We ran HSE06 hybrid DFT on BaLa2RuO6 (R-3) (remark: doubtful) and found that its theoretical widest gap in the density of states around EF is 2.131 eV. We ran DFT (PBEsol) on PtSbAs (P21/c, monoclinic) and found that its lowest ω_opt(Γ) (< 0 if imaginary) is 72.23 cm^-1. When In4S3Se3 (C2, monoclinic) is calculated with HSE06 hybrid DFT, the separation of the closest pair of atoms is 2.542 Å. When In2ZnMg6 (P-62m, hexagonal) is calculated with DFT (PBEsol) (remark: without LO-TO splitting), the highest Γ-point phonon frequency is 243 cm^-1. When Mo9NbTa2 (Immm, orthorhombic) is calculated with r2SCAN meta-GGA, the DOS near EF (about ±0.4 eV) is 0.486 states/eV per atom, the GH is 109.9 GPa, the aggregate Young's modulus Y (VRH) is 288.2 GPa, the ΔH_mix relative to NbMo3 (Fm-3m) and TaMo3 (Fm-3m) is -0.071 meV per atom, the Poisson's ratio νH in the Hill approximation is 0.311 and the isotropic aggregate VP is 5.951 km s⁻¹. When v_Nb× in Al4Ni2Ru3Nb (Amm2, orthorhombic) (40-atom simulation cell) is calculated with vdW-DF-cx, the DOS near EF (about ±0.4 eV) is 0.344 states/eV per atom. We ran r2SCAN meta-GGA on AlIn4P2Sb3(010) surface (Cm, monoclinic) (film 8.7 angstroms in thickness) and found that its CBM depth below vacuum is 3.79 eV. We ran DFT (PBEsol) on Zn2AgBO4(100) surface (I-42m, tetragonal) (film 7.1 angstroms in thickness) and found that its surface energy per unit area is 1.47 J/m^2. We ran optB88-vdW on Ag_Ni× in Al3AgNi (P3m1, trigonal) (45-atom host supercell, chemical potentials taken from the elemental phases) (remark: doubtful: it includes the strain energy of another functional's geometry) and found that its E_form is 1.97 eV. We ran DFT-LDA on TiWO4(100) surface (P21212, orthorhombic) (film 7.0 angstroms in thickness) and found that its theoretical electronic band gap is 0.00 eV. We ran rVV10 on a sheet of CoI3 (R-3) (3 layers) (remark: doubtful) and found that its mh* (harmonic average over directions) is 4.027 m₀. We ran PBEsol+D3(BJ) on GaMg2(10-10) surface (P63/mmc, hexagonal) (film 10.8 angstroms in thickness) and found that its work function is 3.89 eV. We ran DFT-LDA on the (100) surface of CaCu2GeSe4 (I-42m) (12.2 Å film) (remark: doubtful: it includes the strain energy of another functional's geometry) and found that its surface energy per unit area is 0.83 J/m^2. We ran r2SCAN meta-GGA on Ga3Ba(10-11) surface (P63/mmc, hexagonal) (film 7.3 angstroms in thickness) and found that its surface energy per unit area is 0.57 J/m^2. When Al2Ag2Y (P4/nmm, tetragonal) is calculated with DFT (PBEsol), the theoretical electronic band gap is 0.00 eV. When Li substituting for Mg in Sr4Mg3 (Cmmm) (1 in 12) is calculated with DFT (PBEsol), the energy of substitution is 0.12 eV. When MnFeCo5 (P2/m) is calculated with MACE-MPA-0 (machine-learned potential), the mean atomic volume is 10.9 Å^3/atom. We ran r2SCAN meta-GGA on a neutral Pd vacancy (site 4 of 4) in Zr2Pd9Cu (P4/mmm) (24-atom cell) and found that its DOS near EF (about ±0.4 eV) is 0.545 states/eV per atom. When Co3Mn (I4/mmm, tetragonal) is calculated with HSE06 hybrid DFT, the DOS near EF (about ±0.2 eV) is 0.245 states/eV per atom, the spin polarisation near the Fermi level is -16.53 % and the largest atomic spin magnetic moment is 3.737 μB. Measurements on Co0.75Mn0.25 (alloy, Fm-3m) find an ordered moment of 0.6 μB (for Co, average moment). When ZnNi3Co3Ru (Fmm2, orthorhombic) is calculated with MACE-MPA-0 (machine-learned potential), the GH is 94.32 GPa, the aggregate Young's modulus Y (VRH) is 243.0 GPa, the highest phonon frequency at q = 0 for the cell used in the calculation is 243.7 cm^-1, the ΔH_mix relative to RuNi6Zn (P4/mmm) and RuCo6Zn (P4/mmm) is 1.557 meV per atom, the Poisson's ratio νH in the Hill approximation is 0.288 and the isotropic aggregate VP is 5.863 km s⁻¹. We ran DFT (PBEsol) on Bi_S (site 2 of 6) in Zn5Hg2S6Te (R3m, rhombohedral) (on 1 of 18 sublattice sites) (remark: doubtful) and found that its total spin moment per cell is 0.472 μB and its largest atomic spin magnetic moment is 0.102 μB. We ran r2SCAN+D3(BJ) on a 2D sheet of As2Se3 (C2/m, monoclinic) (number of layers: 1) and found that its ΔHf is -0.03 eV per atom. We ran r2SCAN meta-GGA on Cu3Ni2Mg(0001) surface (R-3m, rhombohedral) (film 12.5 angstroms in thickness) and found that its ⟨dNN⟩ is 2.473 Å, its slab thickness between the outermost nuclei is 11.19 Å and its separation of the closest pair of atoms is 2.428 Å. When Sb_Ge (site 1 of 2) in CdBeGe2As4 (I-4, tetragonal) (on 1 of 10 sublattice sites) is calculated with r2SCAN meta-GGA, the a-axis lattice constant is 5.698 Å, the c-axis length is 11.25 Å, the average distance from the impurity site to the 4 nearest atoms is 2.698 Å and the relative change in mean atomic volume is 1.754 %.